At the r2SCAN+rVV10 level, Fe1 In2 S1 Se3 (space group P1, no. 1) shows a formation energy of -0.59 eV/atom.
According to r2SCAN+U, Cr1 O5 Si2 (space group C2/m, no. 12) has a formation energy of -2.77 eV/atom.
At the DFT (r2SCAN) level, Ni6SiB (space group Pmc21) shows a formation energy of -0.26 eV/atom.
According to DFT (r2SCAN), Al1 Hf1 Ir1 Zn1 (space group F$\bar{4}$3m, no. 216) has a formation energy of -0.72 eV/atom.
According to DFT (r2SCAN), B2 Mg3 N4 (space group Ccce, no. 68) has a formation energy of -1.08 eV/atom.
At the DFT (r2SCAN) level, Bi1 Cs1 Pb1 (space group C222$_{1}$, no. 20) shows a formation energy of -0.43 eV/atom.
At the DFT (PBEsol) level, Fe3 Nb5 (space group Im$\bar{3}$m, no. 229) shows a formation energy of -0.01 eV/atom.
In the lab, Bi2Se3 (R-3m) shows a formation enthalpy of -0.289 eV per atom (at 298 K, by electromotive force measurements). According to r2SCAN+rVV10, guanajuatite (Bi$_{2}$Se$_{3}$) (no spin) has a formation energy of -0.43 eV/atom.
At the r2SCAN+U level, MnVO4 (space group P21) shows a formation energy of -2.18 eV/atom.
According to DFT (r2SCAN), Ca3RuCu2 (space group Pnma) has a formation energy of -0.04 eV/atom.
At the r2SCAN+rVV10 level, O7 Pd1 Ta2 (space group C2/c, no. 15) shows a formation energy of -2.31 eV/atom.
According to DFT (r2SCAN), Sc7N (space group R-3m) has a formation energy of -0.48 eV/atom.
According to DFT (r2SCAN), Li4 Mo1 O4 (space group Cmcm, no. 63) has a formation energy of -2.01 eV/atom.
In the lab, Ge1 Ni2 (Pnma) shows a formation enthalpy of -111 kJ/mol. According to DFT (r2SCAN), Ge1 Ni2 (space group P6$_{3}$/mmc, no. 194) (no spin) has a formation energy of -0.23 eV/atom.
According to r2SCAN+rVV10, MgAuInSe2 (space group Pccm) has a formation energy of -0.59 eV/atom.
According to r2SCAN+U, Ni2 O5 Y2 (space group P2$_{1}$/c, no. 14) has a formation energy of -2.59 eV/atom.